First-principles data

PBE gives Cu3Ni (Pm-3m) a mean atomic volume of 11.6 Å³ per atom.
In experiments on NbPS (Immm), the volume is 16.08 Å³/atom (diffraction). PET-OMat-S (machine-learned potential) gives NbPS (Immm) a mean atomic volume of 16.5 Å³ per atom.